K2Na3InO4 (Pnnm): theory against experiment

### Volume
| source | value | notes |
|---|---|---|
| r2SCAN | 16.49 Å³/atom | calculated |
| lab | 16.69 Å³/atom | diffraction |